DFT results

1. CaHfNbIr<sub>2</sub> [I-4m2, #119]: r2SCAN meta-GGA ρ(300 K) 24.9 μΩ cm
2. CsBaBr<sub>3</sub> [R-3c, #167]: r²SCAN+rVV10 harmonic average of the effective mass of holes over crystal directions 1.319 m_e
3. Zr<sub>4</sub>N<sub>3</sub> [R-3m, #166]: SOGGA atomic volume 13.5 Å3/atom
4. Al4SiC4 [P63mc], +1% uniaxial strain along [1-100]: HSE06 hybrid DFT computed energy gap 1.85 eV; vs experimental value: unstrained Al4SiC4 (hexagonal, P63mc): band gap 2.4 eV (single crystal, UV-Vis-NIR transmittance)